HfSnO4 in P4/mmm, at 8 GPa by LDA → volume 10.4 Å³/atom
Cu4Al3 in C2/m by EAM (force field) → volume 12.8 Å³/atom
CsLaCl4 in R-3m, at 6 GPa by WC → volume 27.8 Å³/atom
TaSiC2 in R3m by GGA-PBEsol → volume 12.2 Å³/atom
zinc-blende GaP by GGA-PBEsol → volume 20.1 Å³/atom; vs expt.: volume 20.24 Å³/atom (diffraction)
ScIrSb in P-62m by r²SCAN → volume 19.0 Å³/atom
WC-type MoN in P-6m2 by GGA-PBEsol → volume 9.9 Å³/atom; vs expt.: MoN (P63mc): volume 10.01 Å³/atom (diffraction)
CsFe2SiAs in I4mm, +1% biaxial strain in the (001) plane by PET-OMat-S (machine-learned potential) (remark: doubtful: it relaxed to a cell whose proportions differ from the given one's by over 8%) → volume 22.7 Å³/atom
B3N2P in P63/mmc by LDA → volume 10.9 Å³/atom
ordered In0.5Al0.5Sb in R-3m by GGA-PBE → volume 26.5 Å³/atom
WS2 in P63/mmc, -2% biaxial strain in the (0001) plane by PET-OMat-S+D3(BJ) (machine-learned potential) → volume 17.1 Å³/atom; vs expt.: unstrained WS2 (P63/mmc): volume 17.68 Å³/atom (diffraction)
ordered Hf0.5Ti0.5N in P-6m2, -1% biaxial strain in the (11-20) plane by GGA-PBEsol → volume 10.2 Å³/atom
NbMo3Se4Te4 in P3m1 by PBE+D3(BJ) → volume 22.1 Å³/atom
Li2Sr2PAs in Pmm2 by GGA-PBE → volume 23.5 Å³/atom
VWC2 in P-6m2 by GGA-PBEsol → volume 11.2 Å³/atom
LiPdAl2 in Fm-3m by GGA-PBEsol → volume 13.8 Å³/atom; vs expt.: volume 13.81 Å³/atom (diffraction)
BAs in P63/mmc by GGA-PBE → volume 12.6 Å³/atom; vs expt.: BAs (F-43m): volume 13.63 Å³/atom (diffraction)
β-brass (CuZn) by r²SCAN → volume 12.5 Å³/atom; vs expt.: volume 12.77 Å³/atom (diffraction)
GaB3N4 in C2/m by r²SCAN+D3(BJ) → volume 10.0 Å³/atom
Mn2CoNi in P2/m, +1.2% biaxial strain in the (001) plane by MEAM (force field) → volume 11.8 Å³/atom
Li4InVO6 in Cm, +0.5% biaxial strain in the (001) plane by GGA-PBEsol → volume 11.5 Å³/atom
Ga3InAs3Sb in Cm by r²SCAN → volume 25.6 Å³/atom
Sr2RuSnO6 in P4/mmm, at 8 GPa by GGA-PBE (remark: not the ground state) → volume 12.6 Å³/atom
K2TaNbS6 in P4/m, at 6 GPa by GGA-PBE → volume 21.0 Å³/atom